Calculations on PbPdRh (space group Pnma, no. 62) with r2SCAN meta-GGA yield a mean atomic volume of 17 Å^3/atom.

Calculations on SnTl4Se3 (space group I4/mcm, no. 140) with GGA-PBE yield a mean atomic volume of 29 Å^3/atom.

With r2SCAN meta-GGA, we obtain for beryllium telluride (space group F-43m, no. 216) a mean atomic volume of 23 Å^3/atom.

With r2SCAN meta-GGA, we obtain for IrSrO4 (space group P2/c, no. 13) a mean atomic volume of 14 Å^3/atom.

With r2SCAN meta-GGA, we obtain for RhCo (space group P4/mmm, no. 123) a mean atomic volume of 13 Å^3/atom.

Calculations on CuBeP (space group P4/nmm) (no spin) with r2SCAN meta-GGA yield a mean atomic volume of 12 Å^3/atom.

With r2SCAN meta-GGA, we obtain for Cu2BaSe2 (space group I4/mmm, no. 139) a mean atomic volume of 22 Å^3/atom. Experimentally, it has a volume of 21.52 Å³/atom (diffraction).

Calculations on RbSnBr3 (space group Pnma) with r2SCAN meta-GGA yield a mean atomic volume of 37 Å^3/atom.

With r2SCAN meta-GGA, we obtain for ZnEu2Sb2 (space group Pmmn, no. 59) a mean atomic volume of 30 Å^3/atom.

Calculations on strontium ferrate(VI) (space group I4_1/amd, no. 141) with r²SCAN+U yield a mean atomic volume of 15 Å^3/atom.

Calculations on YbFeGe (space group C2/m) with r2SCAN meta-GGA yield a mean atomic volume of 19 Å^3/atom. In the lab, YbFeGe (C2/m) shows a volume of 18.36 Å³/atom (diffraction).

Calculations on NiFeOF3 (space group Pmn21) with r²SCAN+U yield a mean atomic volume of 12 Å^3/atom.

With r²SCAN+rVV10, we obtain for CdLi2O2 (space group P-3m1, no. 164) a mean atomic volume of 10 Å^3/atom.

With r2SCAN meta-GGA, we obtain for Eu4SrO5 (space group I4/m, no. 87) a mean atomic volume of 16 Å^3/atom.

Calculations on Mn2GeO4 (space group Pnma) with r2SCAN meta-GGA yield a mean atomic volume of 12 Å^3/atom.

With r²SCAN+rVV10, we obtain for Al2ZnMn2P4 (space group P3m1, no. 156) a mean atomic volume of 19 Å^3/atom.

With r²SCAN+U, we obtain for BaMn3O4 (space group P21) a mean atomic volume of 16 Å^3/atom.

Calculations on WLi2KO3F3 (space group R3, no. 146) with r²SCAN+rVV10 yield a mean atomic volume of 12 Å^3/atom.

Calculations on Ir3EuP (space group P4/nmm, no. 129) with r2SCAN meta-GGA yield a mean atomic volume of 17 Å^3/atom.

With HSE06 hybrid DFT, we obtain for Hf2Ba3O7 (space group I4/mmm, no. 139) a mean atomic volume of 16 Å^3/atom.

Calculations on MnCsCl4 (space group P4/mmm, no. 123) with r²SCAN+U yield a mean atomic volume of 30 Å^3/atom.

With r²SCAN+rVV10, we obtain for sodium trifluoroberyllate (space group P2_1/c, no. 14) a mean atomic volume of 10 Å^3/atom.

Calculations on TiSi2O6 (space group I-42d, no. 122) with r2SCAN meta-GGA yield a mean atomic volume of 18 Å^3/atom.

With r2SCAN meta-GGA, we obtain for HgSb (space group Pbca, no. 61) a mean atomic volume of 30 Å^3/atom.

With r²SCAN+rVV10, we obtain for Pb2Cs2S3 (space group R-3m, no. 166) a mean atomic volume of 40 Å^3/atom.

With GGA-PBE, we obtain for Ag2Cs12S5 (space group C2/m, no. 12) a mean atomic volume of 54 Å^3/atom.

With r2SCAN meta-GGA, we obtain for Fe4TiSc (space group F-43m, no. 216) a mean atomic volume of 14 Å^3/atom.

Calculations on Sc2RbSbS5 (space group Fmmm, no. 69) with r2SCAN meta-GGA yield a mean atomic volume of 25 Å^3/atom.

With GGA-PBE, we obtain for A15 niobium-germanium a mean atomic volume of 17 Å^3/atom. In the lab, it shows a volume of 17.25 Å³/atom (diffraction).

Calculations on Cs5Au3TeO3 (space group P-3m1) with r2SCAN meta-GGA yield a mean atomic volume of 34 Å^3/atom.

With r2SCAN meta-GGA, we obtain for AlPt4Si (space group I4_1/amd, no. 141) a mean atomic volume of 16 Å^3/atom.

Calculations on ThBiTe2 (space group P-3m1, no. 164) with r²SCAN+rVV10 yield a mean atomic volume of 39 Å^3/atom.